DFT results

potassium beta-gallate (KGa11O17) / r2SCAN meta-GGA / K0: 149 GPa
Li3Mg2NbO6 in Fddd / r2SCAN meta-GGA / D_calc: 3.87 g/cm3 / decomposition energy ΔEd (compound minus competing phases): -3 meV per atom / cohesive energy: 5.38 eV atom⁻¹
Ga6SbIO14F2 in P1, No. 1 / G0W0 with spin-orbit coupling / computed bandgap: 3.20 eV
Ni3Os2Al6 in Immm / r2SCAN meta-GGA / net magnetic moment μ: 0.00 μB/atom
CsGaSe2-mC64 in C2/c, No. 15, (001) facet / r2SCAN+rVV10 / valence band maximum below the vacuum level: 4.76 eV
Y6Ge4SiTe in Pmmn / r2SCAN meta-GGA / volume per atom: 24.3 Å³/atom
BaZr4Tc3Sb in I4/mmm, No. 139 / r2SCAN meta-GGA / E_surf for the lowest-energy termination of the most easily formed face: 0.23 J/m² / work function of the most stable termination of the lowest-energy surface: 1.89 eV
MgInSi2Te6 in R3, No. 146 / r2SCAN+rVV10 / formation enthalpy: -0.33 eV atom⁻¹
LiTaO2 in R-3m, No. 166 / r2SCAN, for its lowest face / γs: 1.22 J/m² / surface ionization energy: 1.93 eV
Sc2OsGa in Fm-3m, No. 225, (210) facet / r2SCAN meta-GGA / E_vac − EF: 3.69 eV
Bi2MoO6 in P21, No. 4 / r2SCAN+rVV10 / volume per atom: 14.8 Å³/atom; vs observed: Bi2MoO6 (Pca21): volume = 13.64 Å³/atom (diffraction)
TaO(AsO4) in C2/c, neutral O vacancy, O-rich / r2SCAN meta-GGA / E_f: 2.26 eV